| crystal | symmetry | theory | remark | formation energy [eV per atom] | experiment |
|---|---|---|---|---|---|
| KZn₄(BO₃)₃ | P2/c | r²SCAN+D4 | - | -2.15 | - |
| beta-Na2S2 | P63/mmc | PET-MAD (a learned potential that was trained on r²SCAN), at its own relaxed structure and not DFT's | - | -1.01 | formation enthalpy -398 kJ/mol (powder, 298.15 K, experimental value quoted from the National Bureau of Standards tables) |
| KIO₄ | I4₁/a | r²SCAN+rVV10, corrected for spin-orbit coupling | - | -0.79 | formation enthalpy -467.2 kJ/mol (298 K) |
| SmBiW₂O₉ | Pnma | DFT-PBE | - | -2.32 | - |
| stibnite (Sb₂S₃) | - | r²SCAN-L | - | -0.31 | formation enthalpy -141.8 kJ/mol (298 K) |
| A15 Zr₃Au | - | vdW-DF-cx | - | -0.39 | - |
| beryllonite (NaBePO₄) | - | revPBE+D3 | - | -2.40 | - |
| TlAsSe₂ | P2₁/c | DFT (r2SCAN) | - | -0.29 | - |
| Lu₅Ge₃ | P6₃/mcm | hybrid DFT (HSE06) | - | -0.86 | formation enthalpy -745 kJ/mol (give or take 0.023, at 298 K) |
| trirutile ZnTa₂O₆ | - | r²SCAN+rVV10 | - | -2.83 | - |
| MnGa₄ | Im3̄m | PBE0 | - | 0.00 | - |
| orthorhombic GeS | - | RPBE | it relaxed far from the starting structure | -0.23 | formation enthalpy -69 kJ/mol, or -0.358 eV/atom (orthorhombic) |
| YPtSb | F4̄3m | DFT-PBE | - | -1.22 | - |
| Co₂SiO₄ | Pnma | r²SCAN+D4 | - | -1.95 | formation enthalpy -1412 kJ/mol (olivine, 298.15 K) |
| SmPO₄ | P2₁/c | DFT-PBEsol | - | -3.08 | formation enthalpy -1966 kJ/mol, or -3.396 eV/atom (monazite, powder, 298.15 K, high temperature drop solution calorimetry) |
| scheelite-type PbMoO₄ | - | HSE06+D3 | D3 may have made this false | -1.77 | formation enthalpy -1051.9 kJ/mol, or -1.817 eV/atom (wulfenite, 298.15 K) |
| KBH₄ | P4₂/nmc | PET-MAD (a learned potential that was trained on r²SCAN), at its own relaxed structure and not DFT's | - | -0.47 | KBH4 (Fm-3m): formation enthalpy -54.2 kcal/mol (298 K) |
| FeB-type YPt | Pnma | revPBE+D3 | - | -1.18 | formation enthalpy -208 kJ/mol (powder, direct synthesis calorimetry at 1473 K) |
| thenardite-type Cd₂SiO₄ | - | revPBE | - | -1.69 | - |
| double perovskite Cs2NaFeCl6 | Fm-3m | optB88-vdW | - | -1.78 | - |
| foordite (SnNb₂O₆) | - | BLYP | - | -2.51 | - |
| chiolite (Na₅Al₃F₁₄) | - | BLYP | - | -3.38 | formation enthalpy -7581.4 kJ/mol, or -3.5716 eV/atom (chiolite, single crystal, 298.15 K, solid-electrolyte emf) |
| Fe₄O₅ | Cmcm | BLYP | - | -1.20 | - |
| hexagonal Ni₂P | - | revPBE+D3 | - | -0.62 | formation enthalpy -44 kcal/mol (298 K) |
| GaCl₃ | C2/m | optB86b-vdW | - | -1.25 | formation enthalpy -525 kJ/mol (298 K, thermochemical tables) |
| pseudobrookite-type MgTi₂O₅ | - | HSEsol | - | -3.23 | formation enthalpy -2509 kJ/mol (298 K, NIST-JANAF thermochemical tables) |
| Bi₂CdS₄ | C2/m | DFT (r2SCAN) | - | -0.54 | - |
| NbAu₂ | P6/mmm | SCAN | - | -0.31 | - |
| LiNO₃ | R3̄c | rVV10 | - | -1.08 | formation enthalpy -483.1 kJ/mol (298 K) |
| U3Si | I4/mcm | LAK | - | -0.27 | formation enthalpy -100 kJ/mol, or -0.27 eV/atom (fluorine bomb calorimetry) |
| tetragonal FeSe | - | revPBE | - | -0.31 | formation enthalpy -69 kJ/mol (298 K) |
| γ-CsPbI₃ | - | AM05 | - | -1.00 | formation enthalpy -538.9 kJ/mol (solution calorimetry in DMSO) |